[PBEsol] InLiF₄ [R3̄m, #166]: computed energy band gap = 3.74 eV
[PBE] V₃TaN₄ [R3̄m, #166]: D_calc = 8.697 g/cm3, average nearest-neighbor distance = 2.090 Å, unit-cell edge length a = 2.977 Å, unit cell dimension c = 29.10 Å, ⟨d⟩ from the V site to its 6 NNs = 2.080 Å
[PBE] wurtzite ZnS: softest optical mode frequency at q = 0 (negative if unstable) = 70.21 1/cm
[HSE06] BiSbI₆, sheet: E_vac − E_CBM = 3.73 eV
[PBE+rVV10L+U] Sn₂Co₃S₂ [R3̄m, #166], (0001) in-plane biaxial strain of -1%: net spin moment = 0.43 μB per atom [measured: unstrained Sn2Co3S2 (shandite, R-3m): saturation moment per atom 0.124 μB (single crystal)]
[PBE] AlGaAs₂ [C2, #5]: atomic volume = 23.7 Å^3/atom
[PET-OMat-S (machine-learned potential)] PbBi [Fm-3m]: G_H = 13.92 GPa, E_VRH = 37.82 GPa, elastic stiffness constant C11 = 98.30 GPa, elastic stiffness constant C12 = 17.64 GPa, elastic stiffness constant C44 = 5.50 GPa, Poisson's ratio ν_H in the Hill approximation = 0.358
[PBEsol] NbTaLi₁₆P₈O [R3, #146], (0001) in-plane biaxial strain of +1% (remark: doubtful: the k-points may have missed a band edge, or a crossing of bands): harmonic average of the effective mass of holes over crystal directions = 1.172 m_e
[vdW-DF-cx] Zn₂Cd₃Mg₃S₈ [C2/m, #12], under 4.5 GPa pressure: harmonic average of the effective mass of holes over crystal directions = 0.517 m_e
[SevenNet-l3i5 (machine-learned potential)] Ga4AlNAs4 [I-4m2]: elastic stiffness constant C44 = 37.20 GPa, Poisson's ratio ν_H in the Hill approximation = 0.319, Vickers hardness H_V from an empirical formula = 4.136 GPa, polycrystalline longitudinal elastic wave velocity v_l = 4.560 km s⁻¹, S-wave velocity of the polycrystalline material = 2.353 km s⁻¹, θ_D from elastic constants = 285.2 K
[PBEsol] AgMo [Cmmm, #65], +2% [001] uniaxial strain, lateral dimensions fixed (remark: doubtful): average Fermi velocity = 4.926 10⁵ m/s
[PET-OMat-S (machine-learned potential)] InNbScC [P6̄m2, #187]: incompressibility = 107 GPa
[PBEsol] MoWO5 [Amm2], on the lattice of TiWO5: electronic density of states near the Fermi level (within about 0.2 eV) = 0.435 states/eV per atom
[GLLB-SC] cubic perovskite TiBaO₃: computed minimum direct band gap = 3.732 eV [measured: band gap 3.41 eV (thermal gap from high-temperature equilibrium conductivity (above 600 C), conductivity minimum vs PO2)]
[TPSS] NbTa₄C₅ [I4/mmm, #139], under 8 GPa pressure: electronic density of states near the Fermi level (within about 0.2 eV) = 0.313 states/eV per atom
[PBEsol] HgTe [F4̄3m, #216]: G_H = 13.92 GPa, E_VRH = 37.59 GPa, elastic stiffness constant C11 = 52.23 GPa, elastic stiffness constant C12 = 36.73 GPa, elastic stiffness constant C44 = 20.59 GPa, Poisson's ratio ν_H in the Hill approximation = 0.350 [measured: shear modulus 14.7 GPa, Young's modulus 39.4 GPa (290 K, Hill average from single-crystal stiffnesses), C11 54.8 GPa (zincblende, 290 K), C12 38.1 GPa (zincblende, 290 K), C44 21.16 GPa (single crystal, 290 K, ultrasonic), Poisson's ratio 0.35 (290 K, Hill average from single-crystal stiffnesses)]
[PBE] Ga2AlNAs2 [Pm]: softest optical mode frequency at q = 0 (negative if unstable) = 60.75 1/cm
[PBE+D3] SnSe₂ [Ibam, #72]: atomic volume = 33.2 Å^3/atom [measured: SnSe2 (P-3m1): volume 25.73 Å³/atom (diffraction)]
[PBE] BaCa2PbO [P4/mmm]: unit-cell edge length a = 5.035 Å, unit cell dimension c = 5.356 Å, D_calc = 5.390 g/cm3, average nearest-neighbor distance = 2.758 Å
[PBE] Ga₂AlN₂As [I4̄m2, #119]: electronic density of states near the Fermi level (within about 0.2 eV) = 0.073 states/eV per atom
[PBE+D3(BJ)] As₄O₃S₃ [C2, #5]: D_calc = 3.663 g/cm3, average nearest-neighbor distance = 1.968 Å, unit-cell edge length a = 9.910 Å, cell length b = 4.530 Å, unit cell dimension c = 10.21 Å, cell angle beta (conventional cell) = 118.6 deg
[PBEsol] Ti₂SrBaO₆ [P4/mmm, #123] (remark: doubtful: the cells may differ in a second way, such as a distortion that only some of them made, so their differences needn't come from the stated change): D_calc = 5.699 g/cm3, average nearest-neighbor distance = 2.126 Å
[r2SCAN] VTa₃Ti₄C₈ [C2/m, #12], uniaxial strain ∥ [001]: -2.4%: maximum first-shell Ta–neighbour separation r_max = 2.198 Å, average transverse strain = 0.522 %
[PBEsol] SnSiO₄ [P321, #150], in the unit cell of GeSiO₄ (remark: doubtful): ⟨d⟩ from the Sn site to its 4 NNs = 1.902 Å